Computed values

- rhombohedral SrSb₂HfO₆ [R3]: HISS (remark: doubtful; without LO-TO splitting) maximum zone-center phonon frequency (no LO-TO splitting) 766 1/cm
- CaPtO3 [Cmcm]: r²SCAN (remark: without LO-TO splitting) maximum zone-center phonon frequency (no LO-TO splitting) 670 1/cm
- monoclinic GaCl₂I [C2/m]: r2SCAN+D3(BJ) (remark: without LO-TO splitting) maximum zone-center phonon frequency (no LO-TO splitting) 415 1/cm
- tetragonal Zr₃GeO₈ [I-42m], under biaxial strain of +1% in the (110) plane: r²SCAN (remark: without LO-TO splitting) maximum zone-center phonon frequency (no LO-TO splitting) 759 1/cm
- tetragonal Ta₃Ga [P4/mmm]: GAM (remark: without LO-TO splitting) maximum zone-center phonon frequency (no LO-TO splitting) 225 1/cm
- hexagonal PbTe [P6₃/mmc]: rev-vdW-DF2 (remark: without LO-TO splitting) maximum zone-center phonon frequency (no LO-TO splitting) 103 1/cm; vs measured: PbTe (rocksalt, Fm-3m): highest zone-centre phonon 31.46 cm⁻¹ (296 K, inelastic neutron scattering)
- rhombohedral In₃Al₄P₄As₃ [R3m]: r²SCAN (remark: without LO-TO splitting) maximum zone-center phonon frequency (no LO-TO splitting) 454 1/cm
- trigonal SnGe₃C₂ [P3m1], under biaxial strain of -1.6% in the (0001) plane: r²SCAN (remark: without LO-TO splitting) maximum zone-center phonon frequency (no LO-TO splitting) 653 1/cm
- trigonal Ga₇AlS₈ [P3m1]: r2SCAN+D3(BJ) (remark: without LO-TO splitting) maximum zone-center phonon frequency (no LO-TO splitting) 466 1/cm
- triclinic TiAgF₆ [P-1]: HISS (remark: without LO-TO splitting) maximum zone-center phonon frequency (no LO-TO splitting) 683 1/cm
- InAl3Sb4 [P-4m2]: GGA-PBEsol (remark: without LO-TO splitting) maximum zone-center phonon frequency (no LO-TO splitting) 326 1/cm
- orthorhombic Rb₂LiBi [Cmcm]: HSE (remark: without LO-TO splitting) maximum zone-center phonon frequency (no LO-TO splitting) 410 1/cm
- orthorhombic GdScO₃: HSE (remark: without LO-TO splitting) maximum zone-center phonon frequency (no LO-TO splitting) 669 1/cm; vs measured: highest zone-centre phonon 669 cm⁻¹ (single crystal, polarized Raman scattering at room temperature)
- Sr2Cu [Pnnm]: HSE (remark: without LO-TO splitting) maximum zone-center phonon frequency (no LO-TO splitting) 130 1/cm
- orthorhombic Sc₂HfSe₄ [Cmmm], at the lattice parameters of Sc₂HfS₄: r²SCAN (remark: without LO-TO splitting) maximum zone-center phonon frequency (no LO-TO splitting) 334 1/cm
- HgZn3S3Te [P3m1]: Stillinger-Weber (force field) (remark: without LO-TO splitting) maximum zone-center phonon frequency (no LO-TO splitting) 443 1/cm